First-principles data

| Formula | Symmetry | Case | lab value | Functional | Remark | Computed energy gap [eV] |
|---|---|---|---|---|---|---|
| WIr2 | Fd-3m | - | - | DFT-PBEsol | - | 0.00 |
| FeRu3Zn2Ge2 | I4mm | - | - | DFT-PBE | - | 0.00 |
| In6P5As | R3 | - | - | DFT-PBE | - | 0.32 |
| SnGeSi4 | P-1 | - | - | DFT-PBE | - | 0.46 |
| ordered Si0.5Ge0.5(010) surface | Cm | H-terminated 7.9 Å slab | Si0.5Ge0.5 (alloy, amorphous): optical gap 1.45 eV (film, hydrogenated a-Si,Ge:H, about 50 at.% Ge, glow discharge, Tauc plot) | DFT (LDA) | - | 1.19 |
| orthorhombic AgInS2(100) surface | - | 10.5 Å slab | bulk AgInS2 (Pna21): band gap 1.98 eV (300 K, polarized electroreflectance) | HSE06@PBE | - | 1.87 |
| Pb3S2Se | Immm | - | - | DFT-HSE06 | - | 0.74 |
| RuIrO4(010) surface | Cmmm | 12.6 Å slab | - | DFT-r2SCAN | - | 0.00 |
| MgCdSe2 | R3m | (11-20) surface, 6.4 Å film | - | DFT-HSE06 | - | 2.95 |
| VCo2Si | Fm-3m | (110) surface, 4.0 Å film | - | RPBE | - | 0.00 |
| FePtSi2(001) surface | P21 | 9.4 Å slab | - | WC | doubtful | 0.00 |
| Al4As3F3(010) surface | Cm | 5.9 Å slab | - | HSE06@PBE | - | 1.92 |